DFT results

| Formula | Space group | System | Method | Remark | Result | lab value |
|---|---|---|---|---|---|---|
| AlN with dual cation substitution by Mg (8.33%) and Hf (8.33%) in the layered-hexagonal (h-BN-type) phase, layers held planar | - | -3% biaxial strain relative to the wurtzite phase's (0001) plane, one Al40Mg4Hf4N48 SQS cell | r2SCAN+rVV10 | not checked against measurements | a 3.076 Å; cell parameter c 4.683 Å | - |
| layered hexagonal (held flat) Al0.67Sc0.33N with C on 4.17% of the anion sites and O on 4.17% of the anion sites | - | σ = 0, single SQS configuration, Al32Sc16C2N44O2 | DFT (PBEsol) | not checked against measurements | a 3.429 Å; cell parameter c 4.312 Å | - |
| palladium silicide (Pd2Si) | P-62m | - | DFT (r2SCAN) | - | lattice constant a 6.468 Å; cell parameter along the c axis 3.505 Å | a = 6.49, c = 3.45 Å (C22 type) |
| RbNbO3 perovskite | - | stress-free, space group Amm2, pseudocubic axes a ≤ b ≤ c | r2SCAN+rVV10 | the perovskite cell is probably only metastable; one mode may be slightly unstable | lattice constant a 3.987 Å; cell length b 4.124 Å; unit-cell edge length c 4.124 Å; volume per f.u. 67.80 Å^3 | - |
| zinc blende GaN with Be on 16.7% of the cation sites and Hf on 16.7% of the cation sites | - | stress-free, one quasi-random Ga32Be8Hf8N48 cell | DFT (PBEsol) | not checked against measurements | a 4.487 Å | - |
| layered hexagonal (held flat) AlN with Mg on 12.5% of the cation sites and Hf on 12.5% of the cation sites, with the dopants filling adjacent basal planes in turn | - | Al36Mg6Hf6N48 supercell, cell shape and volume relaxed to zero stress | DFT (PBEsol) | not checked against measurements | a 3.420 Å; cell parameter c 4.194 Å | - |
| polar orthorhombic HfO2 (space group Pca2_1) with 6.25% of the cations replaced by La and 6.25% by P | - | σ = 0, single SQS configuration, Hf28La2P2O64 | DFT (r2SCAN) | not checked against measurements; the polar phase is strongly distorted | a 5.308 Å; b-axis length 5.092 Å; cell parameter c 5.134 Å | - |
| rock salt ZnO with Se on 2.08% of the anion sites | - | Zn48O47Se supercell, cell shape and volume relaxed to zero stress | DFT (PBEsol) | not checked against measurements | a 4.291 Å | - |
| ZnO with dual cation substitution by Na (25%) and Al (25%) in the layered-hexagonal (h-BN-type) phase, layers held planar | - | σ = 0, single SQS configuration, Zn24Na12Al12O48 | DFT (PBEsol) | not checked against measurements | a 3.497 Å; cell parameter c 4.300 Å | - |
| zinc blende ZnO with In on 8.33% of the cation sites and compensating vacancies on 4.17% of the cation sites | - | stress-free, one quasi-random Zn42In4O48 cell | DFT (PBEsol) | not checked against measurements | a 4.564 Å | - |
| layered hexagonal AlN doped with 16.7 cat% Fe, held flat | - | σ = 0, single SQS configuration, Al40Fe8N48 | DFT (PBEsol) | not checked against measurements; an electronic state is unsure | a 3.328 Å; cell parameter c 4.109 Å | - |
| rutile TiO2 with 2 Ti replaced by Ga and 1 by W in a supercell of 16 formula units | - | energetically lowest arrangement found, zero-stress geometry, Fmm2, a_rutile ≤ b_rutile (ideal rutile cell) | DFT (PBEsol) | not checked against measurements | lattice constant a 4.601 Å; cell length b 4.601 Å; unit-cell edge length c 2.943 Å; volume per f.u. 31.15 Å^3; largest departure of a unit-cell angle from 90° 0.4 deg | - |
| polar orthorhombic HfO2 (space group Pca2_1) with 6.25% of the cations replaced by Mg and 12.5% by Nb | - | σ = 0, single SQS configuration, Hf26Nb4Mg2O64 | DFT (r2SCAN) | not checked against measurements | a 5.240 Å; b-axis length 5.003 Å; cell parameter c 5.044 Å | - |
| Cu3Sn intermetallic | Pmmn | D0_a, a longest, c intermediate, b shortest | DFT (r2SCAN) | - | lattice constant a 5.471 Å; b-axis length 4.285 Å; cell parameter along the c axis 4.781 Å | a = 4.32, b = 5.49, c = 4.74 Å (diffraction, on the paper's own axes) |
| zincblende Zn0.67Mg0.33O with 4.17% Be cation substitution | - | σ = 0, single SQS configuration, Zn30Mg16Be2O48 | DFT (r2SCAN) | not checked against measurements | a 4.520 Å | - |
| sphalerite-type AlN with In and La occupying 16.7% and 16.7% of the cation sublattice, respectively | - | σ = 0, single SQS configuration, Al32In8La8N48 | DFT (PBEsol) | not checked against measurements | a 4.657 Å | - |
| wurtzite ZnO with Na on 8.33% of the cation sites and Sc on 8.33% of the cation sites | - | stress-free, one quasi-random Zn40Na4Sc4O48 cell | DFT (r2SCAN) | not checked against measurements | a 3.294 Å; cell parameter c 5.199 Å | - |
| gallium and lutetium co-doped AlN, rocksalt phase, at 16.7% and 16.7% of the cation sites, respectively | - | σ = 0, single SQS configuration, Al32Ga8Lu8N48 | DFT (LDA) | not checked against measurements | a 4.184 Å | - |
| polar o-ZrO2 with 12.5% of the cations replaced by Gd and 3.12% of the O sites left vacant as compensation | - | (001) film, biaxial strain ε = +2%, one quasi-random cation arrangement in a Zr28Gd4O62 cell | DFT (r2SCAN) | not checked against measurements; a more distorted form of the stress-free polar phase is lower | a 5.415 Å; b-axis length 5.224 Å; cell parameter c 5.118 Å | - |
| wurtzite ZnO doped with 8.33% Co on the cation sites | - | σ = 0, single SQS configuration, Zn44Co4O48 | DFT (PBEsol) | not checked against measurements | a 3.227 Å; cell parameter c 5.213 Å | - |
| lithium and indium co-doped ZnO, rocksalt phase, at 25% and 25% of the cation sites, respectively | - | σ = 0, single SQS configuration, Zn24Li12In12O48 | r2SCAN+rVV10 | not checked against measurements | a 4.333 Å | - |
| GaN with dual cation substitution by Be (12.5%) and Hf (12.5%) in the layered-hexagonal (h-BN-type) phase, layers held planar | - | σ = 0, single SQS configuration, Ga36Be6Hf6N48 | r2SCAN+rVV10 | not checked against measurements | a 3.304 Å; cell parameter c 4.730 Å | - |
| perovskite CaTiO3 with 2 Ca replaced by Nd and 2 Ti by Al in a supercell of 8 formula units | - | single SQS realization in space group Pm, no external stress, a ≤ b ≤ c in the pseudocubic frame | DFT (LDA) | not checked against measurements | lattice constant a 3.756 Å; cell length b 3.763 Å; unit-cell edge length c 3.766 Å; volume per f.u. 53.22 Å^3 | - |
| wurtzite ZnO doped with 33.3% Mn on the cation sites | - | σ = 0, single SQS configuration, Zn32Mn16O48 | DFT (LDA) | not checked against measurements; an electronic state is unsure | a 3.221 Å; cell parameter c 5.216 Å | - |
| zinc blende Al0.67Sc0.33N with Zn on 2.08% of the cation sites and Ti on 2.08% of the cation sites | - | stress-free, one quasi-random Al30Sc16TiZnN48 cell | r2SCAN+rVV10 | not checked against measurements | a 4.540 Å | - |
| B1 BaO with 4 substitutional Ca on the Ba sublattice per 16-formula-unit supercell | - | single quasirandom supercell with P1 symmetry at zero stress, pseudocubic axes a, b, c from shortest to longest | DFT (LDA) | not checked against measurements | lattice constant a 5.208 Å; cell length b 5.249 Å; unit-cell edge length c 5.405 Å; volume per f.u. 36.94 Å^3; largest departure of a unit-cell angle from 90° 0.4 deg | - |
| GaN with dual cation substitution by Mg (25%) and Ge (25%) in the layered-hexagonal (h-BN-type) phase, layers held planar | - | σ = 0, single SQS configuration, Ga24Mg12Ge12N48 | DFT (r2SCAN) | not checked against measurements | a 3.365 Å; cell parameter c 4.551 Å | - |
| wurtzite Zn0.67Mg0.33O doped with 16.7% Ca on the cation sites | - | σ = 0, single SQS configuration, Zn24Mg16Ca8O48 | DFT (r2SCAN) | not checked against measurements | a 3.349 Å; cell parameter c 5.174 Å | - |
| zinc blende AlN with Sr on 12.5% of the cation sites and Si on 12.5% of the cation sites | - | stress-free, one quasi-random Al36Sr6Si6N48 cell | DFT (r2SCAN) | not checked against measurements | a 4.483 Å | - |
| AlN with dual cation substitution by Ca (8.33%) and Zr (8.33%) in the layered-hexagonal (h-BN-type) phase, layers held planar | - | -2% biaxial strain relative to the wurtzite phase's (0001) plane, one Al40Ca4Zr4N48 SQS cell | DFT (PBEsol) | not checked against measurements | a 3.149 Å; cell parameter c 4.677 Å | - |
| polar orthorhombic HfO2 (space group Pca2_1) with 6.25% of the cations replaced by Ca and 12.5% by Ta | - | σ = 0, single SQS configuration, Hf26Ta4Ca2O64 | DFT (LDA) | not checked against measurements | a 5.186 Å; b-axis length 4.975 Å; cell parameter c 5.005 Å | - |
| AlN with dual cation substitution by Ca (16.7%) and Si (16.7%) in the layered-hexagonal (h-BN-type) phase, layers held planar | - | 0% biaxial strain relative to the wurtzite phase's (0001) plane, one Al32Ca8Si8N48 SQS cell | DFT (LDA) | not checked against measurements | a 3.162 Å; cell parameter c 4.569 Å | - |